formula	space group	case	experiment	theory	remark	average volume per atom [Å3/atom]
Pb₂Sn₂SSe₃	Pmm2	[010] axis strained uniaxially by -1.5%	-	BEEF-vdW	-	29.2
PbMg₄SeTe₄	I4/mmm	pressurized to 2 GPa	-	HISS+SOC	-	25.8
Ga5P2AsBi2	C2	-	-	DFT (PBEsol)	-	24.6
CdSnGeZnO₄	Pm	-	-	MACE-MPA-0 (machine-learned potential)	-	16.2
BaPdO₃	P6₃mc	-	-	DFT (r2SCAN)	-	15.1
Zr₄PtGa	I422	-	-	vdW-DF-C09	-	19.8
Ca₃PBr₃	Pm3̄m	[001] axis strained uniaxially by -1.5%	-	r²SCAN+D3(BJ)	-	27.9
PtAgCu₂	P2/m	-	-	DFT (r2SCAN)	-	14.0
TaO	R3̄m	-	TaO (Fm-3m): volume = 10.81 Å³/atom (diffraction)	SCAN+rVV10	-	10.9
ordered MgSe₀.₅Te₀.₅	P3m1	pressurized to 4.5 GPa	-	hybrid DFT (HSE06)	-	27.3
Ta₂Nb₂CN₃	Pmm2	-	-	DFT (r2SCAN)	-	11.0
Ba2BeN2	I4/mmm	-	-	DFT-LDA	-	19.4
alpha-O	C2/m	pressurized to 1.5 GPa	-	rVV10	doubtful	14.4
Fe₃Se	Cmcm	-	-	HSEsol	-	14.0
IrCu3	P-6m2	-	-	MACE-MPA-0 (machine-learned potential)	-	12.8
AlB₄N₃P₂	Cm	-	-	DFT (r2SCAN)	-	9.0
NbVB₂	Pmc2₁	-	-	DFT (r2SCAN)	-	10.3
ordered Cd₀.₅Zn₀.₅S	P3m1	biaxially strained by -1% in the (0001) plane	-	MACE-MPA-0 (machine-learned potential)	-	22.8
Hf₄N	Pm3̄m	[001] axis strained uniaxially by -0.75%	-	DFT (PBEsol)	-	17.6
KNbO3	P4mm	-1.5% uniaxial strain along [001]	unstrained KNbO3 (P4mm): volume = 12.98 Å³/atom (diffraction)	optB88-vdW	-	13.0
Pb₆SSe₅	C2/m	-	-	DFT-LDA	-	27.3
CsNaMg2Sb2	P4mm	-	-	optPBE-vdW	-	34.8
NbTaW₂Si₂	Fmm2	-	-	DFT (PBEsol)	-	15.0
Cs₃NaMoWO₈	P3m1	biaxially strained by -0.5% in the (0001) plane	-	PET-MAD-S 1.6 (machine-learned potential)	-	20.4
ordered Sn₀.₂Ge₀.₈	Imma	-	-	DFT (PBEsol)	-	25.1
LuRu	Pm3̄m	-	volume = 18.45 Å³/atom (diffraction)	rev-vdW-DF2	-	18.1
TiMoN	P4/nmm	-	-	PET-OMat-S (machine-learned potential)	-	12.0
Ag₂CdSiSeTe₃	Cm	-	-	DFT-LDA	-	27.9
SnHfO₃	R3m	-	-	PET-OMAD-S (machine-learned potential)	-	14.1
Pb₆CdSe₇	I4/mmm	biaxially strained by +0.5% in the (110) plane	-	hybrid DFT (HSE06)	-	28.9
Si3Ge7	R3m	-	-	PET-OMat-S (machine-learned potential)	-	22.7
HfMn₄Zn	F4̄3m	-	-	DFT (r2SCAN)	-	12.7